* NiSe2 [P-3m1]: rVV10 average volume per atom 19.0 Å^3/atom; vs expt.: NiSe2 (Pa-3): volume = 17.67 Å³/atom (diffraction)